Simulation summary

With TM, we obtain for a (010)-oriented surface of FeN2 (Pnnm) (4.6 Å thick film) a magnetic moment of 0.45 μB/atom.

With r2SCAN+SOC, we obtain for a (10-10)-oriented surface of Hf3IrAu2Al3 (P-62m) (5.8 Å thick film) a N(E) within ~0.2 eV of E_F of 0.695 states/eV per atom.

Calculations on Au substituting for Pd (next to 6 Ni and 6 Pd) in Co7Pd2Ni5 (P3m1) (16.7% Au) with DFT-r2SCAN yield an a-axis lattice constant of 2.542 Å, a cell length c of 28.67 Å, an average of the 12 shortest interatomic distances from the doping site of 2.627 Å and a ΔV_atom/V_atom of 0.665 %.

Calculations on a (11-20)-oriented surface of BaGeAs (P-6m2) (13.7 Å thick film) with MACE-MPA-0 (machine-learned potential) yield a γ_surf of 0.35 J/m².

With DFT-HSE06, we obtain for HfNbTi3C5 (I4mm) (remark: doubtful: it includes the strain energy of another functional's geometry) a formation energy of -0.95 eV/atom.

With DFT-r2SCAN, we obtain for a (100)-oriented surface of CsCuBr3 (I4/mmm) (11.0 Å thick film) (remark: doubtful: the gap is so narrow that the bands may be crossed or inverted) a calculated direct band gap of 0.047 eV.

Calculations on Hf substituting for Ta (site 3 of 4) in Ta2WAlC2 (P3m1) (1 in 16) with N12 (remark: doubtful: it includes the strain energy of another functional's geometry) yield a ΔE_sub of -0.27 eV.

With OFR2, we obtain for Sn substituting for In in Mg6In2N (P4/mmm) (1 in 8) a N(E) within ~0.4 eV of E_F of 0.325 states/eV per atom.

Calculations on Ti5Pd3 (P4/mmm) with SevenNet-0 (machine-learned potential) (remark: doubtful: it relaxed to a cell whose proportions differ from the given one's by over 8%; without LO-TO splitting) yield a highest-frequency Γ mode without LO–TO splitting of 248 cm-1.

With DFT-HSE06, we obtain for double perovskite La2NiTiO6 a magnetic moment of 0.20 μB/atom.

With DFT-r2SCAN, we obtain for the (110) surface of Ru4RhPt3 (P4mm) (9.5 Å film) a N(E) within ~0.2 eV of E_F of 1.222 states/eV per atom.

With DFT-r2SCAN, we obtain for neutral interstitial O in La2AgSi3 (P-6m2) (24-site supercell) a greatest distance moved by any host atom of 0.192 Å.

Calculations on the (11-20) surface of TiNiAl2 (P3m1) (7.0 Å film) with HISS yield a N(E) within ~0.2 eV of E_F of 0.437 states/eV per atom.

Calculations on a (10-10)-oriented surface of CrRu2 (P63/mmc) (3.6 Å thick film) with DFT-PBEsol yield an electron work function of 4.26 eV.

With HISS, we obtain for a (010)-oriented surface of Zr2TiN2 (C2/m) (4.6 Å thick film) a calculated E_gap of 0.00 eV.

With DFT-r2SCAN, we obtain for a neutral Rh vacancy in Mg4RhNi (P4/mmm) (24-atom cell) a N(E) within ~0.4 eV of E_F of 0.432 states/eV per atom.

Measurements on undoped Ni3V2O8 (Kagome staircase, Cmce) find a band gap of 2.29 eV (single crystal, 300 K, optical absorption). Calculations on Ir substituting for vanadium in kagome-staircase Ni3V2O8 (1 out of 4) with HISS yield a calculated width of the largest electronic gap close to E_F of 3.031 eV, a calculated electronic gap between occupied and empty levels of 3.031 eV, a total spin magnetic moment of the cell of 12 μ_B and a largest on-site spin moment of 1.764 μ_B.

Calculations on Ir3Co4 (R3m) with PBEsol+DMFT yield a largest screened d-shell local moment in the paramagnetic phase of 0.893 μ_B and a largest instantaneous d-electron local moment of 1.659 μ_B.

With PET-OMat-S (machine-learned potential), we obtain for In substituting for Ga in Ti6Ga2P (P-62m) (1 out of 6) a ΔE_sub of 1.13 eV.

With DFT (LDA), we obtain for a (110)-oriented surface of Pb2Sn4S3Se3 (P2/m) (3.6 Å thick film) (remark: doubtful: it includes the strain energy of another functional's geometry) a γ_surf of 0.56 J/m².

With DFT-r2SCAN, we obtain for a substitutional La dopant in W (1 out of 32) a N(E) within ~0.4 eV of E_F of 0.440 states/eV per atom.

Calculations on a (100)-oriented surface of In3GaP4 (I-42m) (8.7 Å thick film) with DFT (LDA) yield an electron affinity of 4.46 eV.

Calculations on a (10-10)-oriented surface of Mg3RuPd2Sn3 (P-62m) (19.7 Å thick film) with DFT-HSE06 (remark: doubtful: it includes the strain energy of another functional's geometry) yield a γ_surf of 1.06 J/m².

Calculations on Cd substituting for Nb in C15 NbCo2 (1 out of 8) with DFT-HSE06 (remark: doubtful: it includes the strain energy of another functional's geometry) yield a ΔE_sub of -11.54 eV.